Compound	Symmetry	Functional	Volume [Å³ per atom]	lab value
HfSi	Cmcm	r²SCAN	16.9	HfSi (Pnma): volume 16.97 Å³/atom (diffraction)